First-principles data

hexagonal KCaScF6 (P-6) / HSE06 / average volume per atom 12.4 Å³/atom
tetragonal Cu3AuAl4 (P4/mmm) / r2SCAN / average volume per atom 13.8 Å³/atom
tetragonal BVO4 (I4_1/amd) / r2SCAN / average volume per atom 7.9 Å³/atom
tetragonal Y2Zr2Ag (I4/mmm) / HSE03 / average volume per atom 25.3 Å³/atom
hexagonal NaCaAt3 (P6_3/mmc) / r2SCAN / average volume per atom 48.6 Å³/atom
hexagonal silver copper sulfide (AgCuS) (P6_3/mmc) / SCAN / average volume per atom 16.3 Å³/atom; vs observed: AgCuS (Pmc21): volume 17.63 Å³/atom (120 K, diffraction)
tetragonal PdAuSn4 (P4/mmm) / HSE06 / average volume per atom 23.9 Å³/atom
orthorhombic Mg2GaPN4 (Pmn2_1), ε_biax = +0.8% in the (001) plane / r2SCAN / average volume per atom 11.1 Å³/atom
rhombohedral CSi3 (R3m) / LDA / average volume per atom 14.2 Å³/atom
ilmenite-type zinc metastannate / HSE06 / average volume per atom 11.4 Å³/atom
orthorhombic vanadium diselenide (VSe2) (Pbca) / PBEsol / average volume per atom 18.0 Å³/atom
Ti3MoC2As2 (P3m1) / PBEsol / average volume per atom 12.9 Å³/atom
triclinic Cu2CdGeSe3S (P1) / PBEsol / average volume per atom 21.8 Å³/atom
Hg5S4Te (R3m) / HISS+SOC / average volume per atom 26.8 Å³/atom
orthorhombic Cu2CdSnS2Te2 (Fmm2) / r2SCAN / average volume per atom 25.5 Å³/atom
trigonal LiHgBiF6 (P3) / r2SCAN / average volume per atom 12.2 Å³/atom